## ZrTaGe2 (R-3m)
r2SCAN results
formation energy: -0.42 eV per atom

## delafossite copper aluminum oxide (R-3m, #166), +0.5% biaxial strain in the (0001) plane
PBEsol results
lowest optical phonon at the zone centre (negative if imaginary): 154.2 cm⁻¹
mean lattice thermal conductivity at 300 K: 56.84 W/(m K)
lattice thermal conductivity across the c axis at 300 K: 50.63 W/(m K)
mean lattice thermal conductivity at 300 K with a single isotope of each element: 57.66 W/(m K)
experimental value: unstrained CuAlO2 (delafossite, R-3m): thermal conductivity = 3.5 W/(m K) (298 K, bulk material), thermal conductivity = 3.5 W/(m K) (298 K)

## Cs2PtC2 (P-3m1, #164)
MS2 results
volume: 29.1 Å³ per atom
experimental value: volume = 28.71 Å³/atom (diffraction)

## α-LiAlO2 (R-3m), -0.8% biaxial strain in the (11-20) plane
PBEsol results
lattice constant c: 14.08 Å
density: 3.440 g/cm³
mean distance to the nearest neighbour: 1.949 Å
shortest distance from O to its first shell of neighbours: 1.905 Å
longest distance from O to its first shell of neighbours: 2.092 Å
strain normal to the (11-20) plane: 0.240 %
experimental value: unstrained LiAlO2 (R-3m): a = 2.8, c = 14.216 Å (powder, X-ray diffraction); unstrained LiAlO2 (α, R-3m): density = 3.4 g/cm³ (theoretical density)

## RbYS2 (R-3m)
GLLB-SC results
hole mass (harmonic mean over directions): 0.672 m_e

## ScAlP2 (P3m1, #156)
PET-MAD-S 1.6 (machine-learned potential) results
volume: 23.4 Å³ per atom

## alpha-germanium telluride (R3m, #160), at 1.5 GPa
PET-OMAD-S (machine-learned potential) results
volume: 25.2 Å³ per atom
experimental value: GeTe (Fm-3m) at ambient pressure: volume = 27.27 Å³/atom (diffraction)

## silicon carbide (P3m1, #156)
PBEsol results
remark: without LO-TO splitting
highest zone-center phonon: 915 cm⁻¹
experimental value: SiC (3-layer polytype, F-43m): highest zone-centre phonon = 795 cm⁻¹ (Raman)

## Nb3Al (Immm)
PBEsol results
formation energy: -0.10 eV per atom
experimental value: Nb3Al (Pm-3n): formation enthalpy = -77 kJ/mol (powder, 298 K, Knudsen effusion vapour pressure)

## rock-salt sodium fluoride, at 3 GPa
mBJ results
remark: doubtful
hole mass (harmonic mean over directions): 3.572 m_e

## germanium carbide (R-3m, #166), -1.2% biaxial strain in the (0001) plane
PBEsol results
transverse speed of sound in a polycrystal: 4.831 km/s
elastic Debye temperature: 693.5 K

## SiGe (Imm2)
PBEsol results
volume: 22.5 Å³ per atom

## zinc-blende aluminum phosphide, -1% biaxial strain in the (001) plane
rSCAN results
energy relative to the unstrained cell: 1.827 meV/atom
mean in-plane stress, positive in tension: -1.441 GPa

## B2 MgAg (Pm-3m, #221)
r2SCAN results
density of states within about 0.4 eV of the Fermi level: 0.271 states/eV per atom

## Ga2BAs3 (I-4m2, #119)
PBEsol results
remark: without LO-TO splitting
highest zone-center phonon: 582 cm⁻¹

## LaAuGe (P6_3mc, #186), -1.5% biaxial strain in the (0001) plane
r2SCAN+SOC results
remark: doubtful
density of states within about 0.2 eV of the Fermi level: 0.323 states/eV per atom

## ordered MoAs0.5P0.5 (P-6m2, #187)
r2SCAN results
phonon-limited resistivity at 300 K: 13.5 μΩ cm

## AsAlNP (Pmm2)
rSCAN results
density of states within about 0.2 eV of the Fermi level: 0.193 states/eV per atom
mean Fermi velocity: 6.316 10⁵ m/s

## D022 TiAl3 (I4/mmm)
r2SCAN results
density of states within about 0.2 eV of the Fermi level: 0.407 states/eV per atom
mean Fermi velocity: 4.975 10⁵ m/s

## copper dialuminide (Fm-3m, #225), on the lattice of AuAl2
PBEsol results
phonon-limited resistivity at 300 K: 6.1 μΩ cm
experimental value: unstrained CuAl2 (body-centered tetragonal, I4/mcm): resistivity = 8 μΩ cm

## ordered BeTe0.5Se0.5 (P-4m2, #115)
LDA results
shear modulus (Hill average): 49.04 GPa
Young's modulus (Hill average): 120.2 GPa
highest zone-centre vibration of the computed cell: 604.7 cm⁻¹
Poisson's ratio (Hill average): 0.226
longitudinal speed of sound in a polycrystal: 5.293 km/s
transverse speed of sound in a polycrystal: 3.151 km/s

## rock-salt BaS (Fm-3m)
LDA+SOC results
theoretical band gap: 1.98 eV
experimental value: band gap = 3.81 eV (NaCl type, single crystal, 2 K, indirect, X conduction band to Γ valence band)

## Ca6As2PI3 (C2/m, #12)
PBEsol results
hole mass (harmonic mean over directions): 0.580 m_e
shear modulus (Hill average): 21.70 GPa
Young's modulus (Hill average): 53.88 GPa
highest zone-centre vibration of the computed cell: 263.8 cm⁻¹
energy of mixing from Ca2PI and Ca2AsI in the R-3m structure: 0.470 meV/atom
Poisson's ratio (Hill average): 0.242

## Ti2NbCN2 (I4mm, #107)
PET-OMat-S (machine-learned potential) results
volume: 10.4 Å³ per atom

## TiMoGe4 (P4/mmm, #123)
PBEsol results
resistivity times mean free path, ρλ (along c): 21.45 10⁻¹⁶ Ω m²

## rhodium, at 20 GPa
PBEsol results
lattice constant a: 3.711 Å
density: 13.38 g/cm³
mean distance to the nearest neighbour: 2.624 Å
shortest distance from Rh to its first shell of neighbours: 2.624 Å
longest distance from Rh to its first shell of neighbours: 2.624 Å
change in volume: -5.640 %
experimental value: Rh (fcc, Fm-3m) at ambient pressure: a = 3.804 Å (298 K), density = 12.4 g/cm³ (298 K)

## ordered Mg0.5Hg0.5S (P-4m2, #115), -3% uniaxial strain along [001]
PBE+D3(BJ) results
electron effective mass: 0.15 electron masses

## calcium metagermanate (R-3c, #167)
PBEsol results
volume: 14.2 Å³ per atom
experimental value: CaGeO3 (Pnma): volume = 10.32 Å³/atom (diffraction)

## NbTaMo2 (Cmmm)
PET-OMAD-S (machine-learned potential) results
formation energy: -0.08 eV per atom

## antifluorite potassium oxide
PBEsol results
theoretical band gap: 1.85 eV

## KCdAs (P4/nmm)
WC results
theoretical band gap: 0.17 eV

## Rb2Na (P-3m1)
TPSS results
theoretical band gap: 0.00 eV